DFT results

Task: estimate the PBEsol result for tetragonal TaVSe₅ (I4mm, No. 107).
Answer: density of states within about 0.2 eV of the Fermi level 0.660 states/eV per atom and spin polarisation near the Fermi level 4.46 %

Q: What does PBE give for Sr2CrReO6 (Fm-3m) (-1.5% biaxial strain in the (111) plane) (remark: doubtful)?
A: The density of states within about 0.2 eV of the Fermi level is 0.247 states/eV per atom, the spin polarisation near the Fermi level is -99.87 %, the largest spin moment on one atom is 2.299 μB, the energy relative to the unstrained cell is 5.565 meV/atom and the mean in-plane stress, positive in tension is -4.708 GPa.

Task: estimate the r2SCAN result for orthorhombic Si₄CGe₃ (Amm2, No. 38) (remark: doubtful).
Answer: density of states within about 0.2 eV of the Fermi level 0.097 states/eV per atom

Q: What does r2SCAN give for TlAsGe2N4 (I-4) (at 4 GPa)?
A: The density of states within about 0.2 eV of the Fermi level is 0.682 states/eV per atom.

Q: What does PBE give for nickeline (NiAs) (P6₃/mmc, No. 194) (+2% biaxial strain in the (10-10) plane)?
A: The density of states within about 0.2 eV of the Fermi level is 0.556 states/eV per atom, the mean Fermi velocity is 5.497 10⁵ m/s, the energy relative to the unstrained cell is 5.275 meV/atom and the mean in-plane stress, positive in tension is 3.197 GPa.

Task: estimate the LDA result for hexagonal SbNbBi₂Br₂ (P6̄m2, No. 187).
Answer: density of states within about 0.2 eV of the Fermi level 0.514 states/eV per atom

Task: estimate the RPBE result for monoclinic CoNiGeSi (Pm, No. 6) (-1.6% uniaxial strain along [100]).
Answer: density of states within about 0.2 eV of the Fermi level 0.383 states/eV per atom, energy relative to the unstrained cell 0.906 meV/atom and uniaxial stress, positive in tension -1.579 GPa

Task: estimate the PBEsol result for Ir.
Answer: density of states within about 0.2 eV of the Fermi level 0.903 states/eV per atom and mean Fermi velocity 7.988 10⁵ m/s

Q: What does SCAN give for trigonal ReSnS₂Se₂ (P3m1, No. 156) (at 1.5 GPa)?
A: The density of states within about 0.2 eV of the Fermi level is 0.379 states/eV per atom.

Q: What does PBE+D3(BJ) give for orthorhombic SiSbCl (Ima2, No. 46) (at 1 GPa)?
A: The density of states within about 0.2 eV of the Fermi level is 0.363 states/eV per atom.

Task: estimate the rSCAN result for Hf2Zr2CN2 (R3m) (-0.75% biaxial strain in the (0001) plane).
Answer: density of states within about 0.2 eV of the Fermi level 0.408 states/eV per atom

Task: estimate the LDA result for tetragonal Ba₂FeTaO₆ (P4/mmm, No. 123).
Answer: density of states within about 0.2 eV of the Fermi level 0.264 states/eV per atom, spin polarisation near the Fermi level -42.23 %, shear modulus (Hill average) 96.94 GPa, Young's modulus (Hill average) 238.7 GPa, elastic constant C11 356.4 GPa and elastic constant C12 103.2 GPa

Task: estimate the PBE+D3(BJ) result for rhombohedral Bi₃Se₄ (R3̄m, No. 166) (+1.6% uniaxial strain along [11-20]).
Answer: density of states within about 0.2 eV of the Fermi level 0.383 states/eV per atom, energy relative to the unstrained cell -1.219 meV/atom and uniaxial stress, positive in tension -0.591 GPa

Task: estimate the PBEsol result for orthorhombic Ti₃CN₂ (Immm, No. 71) (-2.4% biaxial strain in the (010) plane).
Answer: density of states within about 0.2 eV of the Fermi level 0.337 states/eV per atom, energy relative to the unstrained cell 26.33 meV/atom and mean in-plane stress, positive in tension -19.25 GPa

Task: estimate the PBE result for orthorhombic Zn₂InN (Cmcm, No. 63).
Answer: density of states within about 0.2 eV of the Fermi level 0.234 states/eV per atom

Q: What does PW91 give for monoclinic CoNi₂Cu₃Sn₂ (Pm, No. 6) (-3% uniaxial strain along [100])?
A: The density of states within about 0.2 eV of the Fermi level is 0.605 states/eV per atom.

Task: estimate the PBE result for monoclinic Pt₃NiSi₄ (Pm, No. 6) (-1% biaxial strain in the (010) plane).
Answer: density of states within about 0.2 eV of the Fermi level 0.272 states/eV per atom, energy relative to the unstrained cell 2.158 meV/atom and mean in-plane stress, positive in tension -2.533 GPa

Q: What does r2SCAN give for rock-salt AlAs (Fm3̄m, No. 225)?
A: The density of states within about 0.2 eV of the Fermi level is 0.346 states/eV per atom and the mean Fermi velocity is 7.540 10⁵ m/s.

Task: estimate the PBEsol result for orthorhombic Si₅C₄Ge (Imm2, No. 44) (-3% uniaxial strain along [010]).
Answer: density of states within about 0.2 eV of the Fermi level 0.088 states/eV per atom, energy relative to the unstrained cell 9.516 meV/atom and uniaxial stress, positive in tension -8.816 GPa

Task: estimate the PBE result for cubic Zr₃VC₄ (Pm3̄m, No. 221).
Answer: density of states within about 0.2 eV of the Fermi level 0.350 states/eV per atom

Task: estimate the PBE result for NiTe (P63/mmc) (on the lattice of CrTe) (remark: doubtful).
Answer: density of states within about 0.2 eV of the Fermi level 0.883 states/eV per atom and mean Fermi velocity 3.753 10⁵ m/s

Task: estimate the PBE+rVV10L result for trigonal Hf₂TaS₃Se₃ (P3m1, No. 156) (-3.6% biaxial strain in the (0001) plane, other dimensions held).
Answer: density of states within about 0.2 eV of the Fermi level 0.310 states/eV per atom

Task: estimate the PBE result for cubic MnRh₂Lu (Fm3̄m, No. 225).
Answer: density of states within about 0.2 eV of the Fermi level 0.469 states/eV per atom, mean Fermi velocity 3.321 10⁵ m/s, spin polarisation near the Fermi level 39.24 % and largest spin moment on one atom 3.771 μB

Q: What does r²SCAN+rVV10 give for HfTe2 (P-3m1) (at 2 GPa)?
A: The density of states within about 0.2 eV of the Fermi level is 0.198 states/eV per atom and the mean Fermi velocity is 4.282 10⁵ m/s.

Task: estimate the PBEsol result for double perovskite Ba₂FeMoO₆ (+1.5% uniaxial strain along [111], other dimensions held).
Answer: density of states within about 0.2 eV of the Fermi level 0.199 states/eV per atom, spin polarisation near the Fermi level -100 %, largest spin moment on one atom 3.695 μB, energy relative to the unstrained cell 2.253 meV/atom and uniaxial stress, positive in tension 3.983 GPa
In the lab, Ba2FeMoO6 (Fm-3m) shows an ordered moment of 4.1 μB (for Fe, give or take 0.1, at 10 K, by neutron diffraction, on a powder).

Task: estimate the PBEsol result for V2Ir3Cu3 (P-4m2) (at 15 GPa).
Answer: density of states within about 0.2 eV of the Fermi level 0.943 states/eV per atom

Task: estimate the PBE result for tetragonal Ti₄CN (I4̄m2, No. 119).
Answer: density of states within about 0.2 eV of the Fermi level 0.545 states/eV per atom

Task: estimate the TPSS result for orthorhombic Mg₂Cu₃O₅ (Imm2, No. 44).
Answer: density of states within about 0.2 eV of the Fermi level 0.776 states/eV per atom

Q: What does PBE give for Ag2YTe2F (Cmmm)?
A: The density of states within about 0.2 eV of the Fermi level is 0.219 states/eV per atom.

Task: estimate the optB88-vdW result for Li3Ge2 (P4/mbm) (remark: doubtful).
Answer: density of states within about 0.2 eV of the Fermi level 0.284 states/eV per atom

Task: estimate the optB86b-vdW result for cubic ZrRu₃C (Pm3̄m, No. 221).
Answer: density of states within about 0.2 eV of the Fermi level 0.308 states/eV per atom, shear modulus (Hill average) 164.9 GPa, Young's modulus (Hill average) 412.4 GPa, elastic constant C11 542.6 GPa, elastic constant C12 141.7 GPa and elastic constant C44 144.7 GPa

Task: estimate the PBEsol result for D022 NbAl₃ (+2.25% shear strain between [110] and [001]).
Answer: density of states within about 0.2 eV of the Fermi level 0.133 states/eV per atom, energy relative to the unstrained cell 2.702 meV/atom and shear stress 2.462 GPa